Simulation summary

formula, symmetry, case, functional, remark, calculated smallest valence-to-conduction band gap at the same k-point [eV], measured
CuInSSe, R3m, "+1% uniaxial strain along [11-20], other dimensions held", DFT (PBE), doubtful: the gap is so narrow that the bands may be crossed or inverted, 0.022, "unstrained CuInSSe (alloy, I-42d): band gap = 1.2 eV"
SnSi6Ge7, C2, +1% isotropic strain within the (100) plane, DFT (PBEsol), -, 0.697, -